Calculated properties

| Formula | Symmetry | Method | Remark | Result | experimental value |
|---|---|---|---|---|---|
| SrMnO3 | P63/mmc | PBEsol | not the ground state | density 5.200 g/cm³; mean distance to the nearest neighbour 2.055 Å; lattice constant a 5.402 Å; lattice constant c 4.816 Å; mean distance from Sr to its 12 nearest neighbours 2.813 Å | - |
| RuIr3Se8 | No. 148 | PBEsol | - | density 10.17 g/cm³; mean distance to the nearest neighbour 2.462 Å; lattice constant a 8.464 Å; lattice constant c 10.34 Å; mean distance from Ru to its 6 nearest neighbours 2.454 Å; mean distance from Ir to its 6 nearest neighbours 2.481 Å | - |
| HgZnCd2SSe3 | No. 6 | PBEsol | - | density 6.077 g/cm³; mean distance to the nearest neighbour 2.489 Å; lattice constant a 6.824 Å; lattice constant b 4.178 Å; lattice constant c 7.283 Å; β of the conventional cell 90.07 ° | - |
| Si3Ge2C | Pm | PBE | - | density 3.812 g/cm³; mean distance to the nearest neighbour 2.135 Å; lattice constant a 6.368 Å; lattice constant b 3.641 Å; lattice constant c 9.075 Å; β of the conventional cell 90.34 ° | - |
| Na2CaV4O12 | P4/nbm | PBEsol | - | density 3.010 g/cm³; mean distance to the nearest neighbour 1.801 Å; lattice constant a 10.35 Å; lattice constant c 4.963 Å; mean distance from Ca to its 8 nearest neighbours 2.433 Å | a = 10.438, c = 4.939 Å (powder diffraction) |
| Al3Mg | No. 194 | PBEsol | - | density 2.489 g/cm³; mean distance to the nearest neighbour 2.864 Å; lattice constant a 5.884 Å; lattice constant c 4.683 Å; mean distance from Mg to its 12 nearest neighbours 2.935 Å; mean distance from Al to its 12 nearest neighbours 2.912 Å | - |
| Sr2TeS | No. 123 | PBEsol | - | density 4.394 g/cm³; mean distance to the nearest neighbour 3.162 Å; mean distance from Te to its 6 nearest neighbours 3.163 Å; mean distance from S to its 6 nearest neighbours 3.163 Å | - |
| W4Ta2C3N3 | No. 8 | r2SCAN | - | density 15.41 g/cm³; mean distance to the nearest neighbour 2.191 Å; lattice constant a 5.844 Å; lattice constant b 5.696 Å; lattice constant c 7.751 Å; β of the conventional cell 100.9 ° | - |
| AuPt7 | No. 225 | r2SCAN | - | density 20.89 g/cm³; mean distance to the nearest neighbour 2.800 Å; lattice constant a 7.921 Å; mean distance from Pt to its 12 nearest neighbours 2.800 Å; mean distance from Au to its 12 nearest neighbours 2.800 Å | - |
| Pt2Ti2SiGe | No. 115 | PBEsol | - | density 9.583 g/cm³; mean distance to the nearest neighbour 2.538 Å; mean distance from Ge to its 4 nearest neighbours 2.570 Å; mean distance from Si to its 4 nearest neighbours 2.522 Å | - |
| ZrHfN2 | No. 10 | PBEsol | - | density 10.68 g/cm³; mean distance to the nearest neighbour 2.244 Å; lattice constant a 5.550 Å; lattice constant b 3.198 Å; lattice constant c 7.821 Å; β of the conventional cell 90.13 ° | - |
| ScGa2N3 | No. 8 | PBE | - | density 4.935 g/cm³; mean distance to the nearest neighbour 1.988 Å; lattice constant a 12.08 Å; lattice constant b 3.322 Å; lattice constant c 7.833 Å; β of the conventional cell 104.1 ° | - |
| Cd3Mn2ZnO6 | Cm | PBE | - | density 5.629 g/cm³; mean distance to the nearest neighbour 2.069 Å; lattice constant a 12.77 Å; lattice constant b 3.480 Å; lattice constant c 8.352 Å; β of the conventional cell 104.8 ° | - |
| Cd3F2BrCl3 | No. 42 | PBEsol | - | density 3.779 g/cm³; mean distance to the nearest neighbour 2.348 Å; lattice constant a 8.453 Å; lattice constant b 10.99 Å; lattice constant c 10.63 Å; mean distance from Br to its 3 nearest neighbours 2.749 Å | - |
| Sn14GeC | No. 216 | PBE | - | density 5.515 g/cm³; mean distance to the nearest neighbour 2.644 Å; lattice constant a 12.81 Å; mean distance from Ge to its 4 nearest neighbours 2.699 Å; mean distance from C to its 4 nearest neighbours 2.371 Å | - |
| BiMgSbO6 | No. 102 | r2SCAN | - | density 6.960 g/cm³; mean distance to the nearest neighbour 2.011 Å; lattice constant a 4.757 Å; lattice constant c 9.510 Å; mean distance from Bi to its 6 nearest neighbours 2.104 Å; mean distance from Sb to its 6 nearest neighbours 1.992 Å | - |
| enargite (Cu3AsS4) | - | PBE | - | density 4.338 g/cm³; mean distance to the nearest neighbour 2.292 Å; lattice constant a 7.484 Å; lattice constant b 6.496 Å; lattice constant c 6.201 Å; mean distance from As to its 4 nearest neighbours 2.291 Å | density 4.4 g/cm³ (enargite, specific gravity), a = 7.426, b = 6.452, c = 6.163 Å (diffraction, on the paper's own axes) |
| Cs3Mg3BrCl8 | Cm | r2SCAN | - | density 3.305 g/cm³; mean distance to the nearest neighbour 2.735 Å; lattice constant a 12.67 Å; lattice constant b 7.303 Å; lattice constant c 9.997 Å; β of the conventional cell 114.9 ° | - |
| CrLiNaO4 | No. 63 | PBEsol | - | density 2.777 g/cm³; mean distance to the nearest neighbour 1.795 Å; lattice constant a 6.083 Å; lattice constant b 9.026 Å; lattice constant c 6.357 Å; mean distance from Na to its 4 nearest neighbours 2.360 Å | - |
| Y3TlZnAs2P2 | Cmm2 | PBE | - | density 4.402 g/cm³; mean distance to the nearest neighbour 2.663 Å; lattice constant a 9.134 Å; lattice constant b 9.431 Å; lattice constant c 6.553 Å; mean distance from P to its 4 nearest neighbours 2.658 Å | - |
| BiSbSe3 | R3m | PBE+D3(BJ) | - | density 6.924 g/cm³; mean distance to the nearest neighbour 2.865 Å; lattice constant a 4.086 Å; lattice constant c 28.25 Å; mean distance from Se to its 3 nearest neighbours 2.886 Å | - |
| Li4H8O4BrCl3 | No. 6 | PBEsol | - | density 2.138 g/cm³; mean distance to the nearest neighbour 1.432 Å; lattice constant a 5.408 Å; lattice constant b 7.568 Å; lattice constant c 5.430 Å; β of the conventional cell 90.35 ° | - |
| SiGe2N4 | No. 74 | PBE | - | density 5.658 g/cm³; mean distance to the nearest neighbour 1.913 Å; lattice constant a 5.737 Å; lattice constant b 5.766 Å; lattice constant c 8.140 Å; mean distance from Si to its 4 nearest neighbours 1.918 Å | - |
| SnGeSi6O16 | C2 | r2SCAN | - | density 2.857 g/cm³; mean distance to the nearest neighbour 1.633 Å; lattice constant a 15.78 Å; lattice constant b 7.110 Å; lattice constant c 7.139 Å; β of the conventional cell 116.7 ° | - |
| Pd2BaNSb | No. 99 | PBEsol | - | density 7.848 g/cm³; mean distance to the nearest neighbour 2.518 Å; mean distance from N to its 5 nearest neighbours 2.464 Å | - |
| Zr3S4Se2 | No. 12 | PBE+D3(BJ) | - | density 4.548 g/cm³; mean distance to the nearest neighbour 2.576 Å; lattice constant a 13.31 Å; lattice constant b 3.670 Å; lattice constant c 8.626 Å; β of the conventional cell 104.2 ° | - |
| Hf3Rh3SiGe2 | P-6 | PBEsol | - | density 11.83 g/cm³; mean distance to the nearest neighbour 2.554 Å; lattice constant a 6.495 Å; lattice constant c 3.908 Å; mean distance from Ge to its 9 nearest neighbours 2.655 Å; mean distance from Si to its 9 nearest neighbours 2.629 Å | - |
| LuAlTa2O8 | Immm | PBEsol | - | density 8.296 g/cm³; mean distance to the nearest neighbour 1.960 Å; lattice constant a 6.199 Å; lattice constant b 6.508 Å; lattice constant c 6.865 Å; mean distance from Al to its 6 nearest neighbours 1.964 Å | - |
| GaAl2InO6 | No. 146 | PBEsol | - | density 5.720 g/cm³; mean distance to the nearest neighbour 1.911 Å; lattice constant a 5.022 Å; lattice constant c 13.34 Å; mean distance from Ga to its 6 nearest neighbours 2.015 Å; mean distance from Al to its 6 nearest neighbours 1.935 Å | - |
| Sc2Al2SiO8 | C2/m | PBEsol | - | density 3.785 g/cm³; mean distance to the nearest neighbour 1.851 Å; lattice constant a 11.38 Å; lattice constant b 2.895 Å; lattice constant c 9.596 Å; β of the conventional cell 123.6 ° | - |
| GeSn2N4 | No. 160 | PBE | - | density 6.927 g/cm³; mean distance to the nearest neighbour 2.038 Å; lattice constant a 6.295 Å; lattice constant c 15.34 Å; mean distance from Sn to its 4 nearest neighbours 2.148 Å | - |
| Ge2ZrTiO8 | No. 10 | PBEsol | - | density 5.419 g/cm³; mean distance to the nearest neighbour 1.932 Å; lattice constant a 4.605 Å; lattice constant b 2.977 Å; lattice constant c 9.218 Å; β of the conventional cell 90.63 ° | - |